| Formula | Space group | System | Method | Result | experiment |
|---|---|---|---|---|---|
| Ta-Co-Cu-Al compound TaCoCuAl | F-43m | (110)-oriented surface, 4.2 Å film | HISS+SOC | computed E_g^dir 0.467 eV | - |
| Ga2AlBAs4(010) | Cm | 9.6 Å film | PBEsol | computed E_g^dir 0.856 eV | - |
| Pb5S2SeTe2(010) | Imm2 | 6.2 Å film | mTASK | computed E_g^dir 2.427 eV | - |
| RbBa2TaO5 | Immm | (010) surface, 12.9 Å film | HSE06 | computed E_g^dir 2.930 eV | - |
| barium magnesium iron hydride (BaMg2FeH8) | P-3m1 | (10-10)-oriented surface, 7.8 Å film | HISS | computed E_g^dir 4.677 eV | - |
| CaMg2PBi(11-20) | P3m1 | 6.7 Å film | HSE06 | computed E_g^dir 1.209 eV | - |
| Pb6STe5 | P-3m1 | (10-10) surface, 11.7 Å film | HISS+SOC | computed E_g^dir 0.591 eV | - |
| cesium gold sulfide (CsAuS) | Cmcm | (010)-oriented surface, 8.4 Å film | HISS | computed E_g^dir 2.863 eV | - |
| thallium lead bromide (TlPbBr3) | Cmcm | (110)-oriented surface, 12.4 Å film | r2SCAN | computed E_g^dir 3.131 eV | - |
| mercury zinc sulfide (HgZn2S3) | Imm2 | - | N12-SX | computed E_g^dir 2.111 eV | - |
| barium rhodium bismuth oxide (BaRhBiO6) | P312 | (11-20)-oriented surface, 5.4 Å film | HSE06 | computed E_g^dir 1.365 eV; highest spin magnetic moment among all atomic sites 0.000 Bohr magnetons | - |
| magnesium zirconium nitride (MgZrN2) | I41/amd | (110)-oriented surface, 7.9 Å film | HISS | computed E_g^dir 2.222 eV | - |
| Sb2S2Te | R3m | 2D sheet, 2 layers | r2SCAN+D3(BJ) | computed E_g^dir 0.501 eV | - |
| barium cadmium bismuth fluoride (BaCdBiF) | P4/nmm | (100)-oriented surface, 4.6 Å film | rev-vdW-DF2 | computed E_g^dir 0.192 eV | - |
| palladium sulfide (Pd2S3) | Pmmn | 2D sheet, 1 layer | HSE06+D3 | computed E_g^dir 1.598 eV | - |
| Sr2Ag2ZrS5 | C2/m | (010) surface, 5.8 Å film | TASK | computed E_g^dir 0.801 eV | - |
| NaPSe3(110) | C2/m | 12.0 Å film | PBEsol+D3(BJ) | computed E_g^dir 1.402 eV | - |
| Hg2Zn3Se4Te(010) | R3m | 8.4 Å film | HSE06 | computed E_g^dir 1.809 eV | - |
| Ag2GeSSe2(100) | Cmc21 | 18.2 Å film | HSE06 | computed E_g^dir 1.504 eV | - |
| zirconium diselenide (ZrSe2) | R-3m | 2D sheet, 1 layer | r2SCAN+D3(BJ)-ATM | computed E_g^dir 1.446 eV | bulk ZrSe2 (P-3m1): smallest direct gap = 1.61 eV |
| SnPt3S2Se6 | Pm | 2D sheet, 2 layers | rVV10 | computed E_g^dir 0.835 eV | - |
| AsP | C2/m | sheet, 2 layers | HSE06+D3(BJ) | computed E_g^dir 1.569 eV | bulk P0.5As0.5 (alloy, Cmce): band gap = 0.26 eV (absorption edge from polarised infrared reflection) |
| Ga2PSb(010) | Cm | 4.1 Å film | PBEsol+D3(BJ) | computed E_g^dir 1.721 eV | - |
| cesium gold germanide (Cs3AuGe4) | Pmmn | (100)-oriented surface, 14.2 Å film | PBEsol | computed E_g^dir 0.680 eV | - |
| tin(II) sulfide (SnS) | I4/m | (100)-oriented surface, 11.1 Å film | r2SCAN | computed E_g^dir 1.778 eV | bulk SnS (orthorhombic, Pnma): smallest direct gap = 1.3 eV (bulk) |
| Rb-Na-Bi compound RbNa2Bi | Fm-3m | - | HSE06 | computed E_g^dir 0.394 eV | - |
| CuInS2 | R3m | (11-20) surface, 3.9 Å film | HSE06 | computed E_g^dir 2.499 eV | bulk CuInS2 (chalcopyrite, I-42d): band gap = 1.55 eV |
| rhombohedral KO3I | - | - | PBEsol+D3(BJ) | computed E_g^dir 2.408 eV | KO3I (P1): optical gap = 4.02 eV (single crystal, 298 K, optical absorption edge) |
| Cu2GeS2Te | Imm2 | (100) surface, 7.8 Å film | HSE06 | computed E_g^dir 1.163 eV | - |
| Al4PAs2Sb(100) | I-42m | 14.4 Å film | HSE06 | computed E_g^dir 0.970 eV | - |
| strontium selenite (SrSeO3) | P21/m | (001)-oriented surface, 12.5 Å film | WC | computed E_g^dir 3.870 eV | - |
| lanthanum cobalt nitride (LaCoN3) | P-1 | (100)-oriented surface, 8.1 Å film | HISS+SOC | computed E_g^dir 2.175 eV | - |